HT-YbPdSb: theory against experiment

Volume. Calculations give 22.05 Å³/atom with DFT-r2SCAN. In the lab it is 21.76 Å³/atom (diffraction).